Formula; Symmetry; System; Theory; Result; observed
Cu6NiS7; P3m1; -; r2SCAN; "max. atomic moment 1.05 μB; volume magnetization μ_0M 0.00 T; abs((N_↑ − N_↓)/(N_↑ + N_↓)) at E_F 0.0 %; energy advantage of parallel spin alignment over the best alternative arrangement -11 meV per magnetic atom"; -
NaLiV2Cl6; R3; -; r2SCAN; "energy difference ΔE = E(AFM) − E(FM) with both states in the same structure -15.3 meV per magnetic atom; change in the magnetic energy difference (antiparallel minus parallel) per 1% volume increase 1.66 meV per magnetic atom; relative volume excess of the ferromagnetic state over the antiparallel spin state 0.76 %; ferromagnetic moment size normalised to that in the antiparallel configuration 1.01; absolute value of the change in E(↑↓) − E(↑↑) for a volume expansion of 1% 1.66 meV per magnetic atom; magnitude of the critical volume strain for the energy crossover of the two magnetic orderings 7.1 %"; -
LiMgMn6O8; Fm-3m; transition: Curie; PBE force theorem; Weiss constant θ from force-theorem J_ij -978 K; -
Sr2IrTaO6; I4/m; -; HSE06; computed smallest direct band-gap energy E_g,dir 3.01 eV; -
Sc2Rh5CuB2; P4/mmm; -; r2SCAN; mean atomic volume 13.5 Å³ per atom; -
Cs2CrP2; Cmcm; -; r2SCAN+rVV10; mean atomic volume 31.6 Å³ per atom; -
Fe3Al3Cr2O12; R-3; -; r2SCAN+U; "max. atomic moment 3.93 μB; volume magnetization μ_0M 0.56 T; energy advantage of parallel spin alignment over the best alternative arrangement -85 meV per magnetic atom"; -
Na2CuBe3As3; Imm2; -; HSEsol; net spin moment 0.00 μB per atom; -
CS3Cl4; P-1; -; r2SCAN+rVV10; formation enthalpy -0.06 eV atom⁻¹; -
BaLuF5; I4/mcm; -; r2SCAN; "volumetric mass density 7.00 g/cc; ΔE vs. competing phases 30 meV atom⁻¹; crystal binding energy relative to isolated atoms 5.85 eV atom⁻¹"; -
LiAlF4; P21/c; -; r2SCAN; bulk elastic modulus 75 GPa; -
SiP; P63/mmc; -; r2SCAN+rVV10; computed band gap 0.51 eV; SiP (Cmc21): band gap 1.71 eV
NiFeOF3; C2/m; -; r2SCAN+rVV10; formation enthalpy -2.17 eV atom⁻¹; -
D019 WIr3; P63/mmc; -; PBE; formation enthalpy -0.35 eV atom⁻¹; -
Cs3Hg2MnCl9; R-3m; -; r2SCAN+U+rVV10; formation enthalpy -1.60 eV atom⁻¹; -
CsCuZrTe3; P21/m; -; r2SCAN+rVV10; "volumetric mass density 5.60 g/cc; ΔE vs. competing phases 10 meV atom⁻¹; crystal binding energy relative to isolated atoms 4.04 eV atom⁻¹"; -
Sr2SnSe4; I41/a; -; HSE06; computed band gap 2.88 eV; -
Sc4FeOsTl2; P4/mmm; -; r2SCAN; net spin moment 0.13 μB per atom; -
Cs2NaNbF6; Fm-3m; -; r2SCAN; "volumetric mass density 4.70 g/cc; ΔE vs. competing phases 17 meV atom⁻¹; crystal binding energy relative to isolated atoms 4.49 eV atom⁻¹"; -
Cs2PtO2; I4/mmm; -; r2SCAN+rVV10; "max. atomic moment 0.69 μB; volume magnetization μ_0M 0.00 T; energy advantage of parallel spin alignment over the best alternative arrangement -3 meV per magnetic atom"; -
LuTe; P-6m2; -; r2SCAN; "max. atomic moment 0.29 μB; volume magnetization μ_0M 0.17 T; abs((N_↑ − N_↓)/(N_↑ + N_↓)) at E_F 32 %; energy advantage of parallel spin alignment over the best alternative arrangement 11.9 meV per magnetic atom"; -
Ni2InOF5; I41md; -; r2SCAN+U; "volumetric mass density 5.26 g/cc; ΔE vs. competing phases 77 meV atom⁻¹"; -
Eu2CrTaO6; Fm-3m; -; HSE06; computed band gap 1.53 eV; -
Cs3LaCl6; R3; -; r2SCAN0; formation enthalpy -2.54 eV atom⁻¹; -